First-principles data

Crystal  Space group  Case  Theory  Remark  Result  experimental value
Y3GaAs4  P3m1  pressurized to 8 GPa  PET-OMAD-S (machine-learned potential)  doubtful  average volume per atom 25.3 Å^3/atom  -
GdCuSn  P6_3mc  +2% strain along the [1-100] axis, no transverse cell relaxation  PBEsol  -  largest local spin magnetic moment μ_spin 7.178 μ_B  unstrained GdCuSn (P63mc): ordered moment = 6 μB (polycrystal, for Gd, 4 K, neutron powder diffraction)
AlB3As4  Imm2  -  GFN1-xTB (tight binding)  -  average volume per atom 15.2 Å^3/atom  -
BaAlBO3F2  P-62c  -1.5% biaxial strain in the (0001) plane, other dimensions held  PET-OMAD-S (machine-learned potential)  -  strain energy per atom 3.988 meV per atom; average of the two in-plane principal stresses (tension taken as positive) -3.725 GPa  -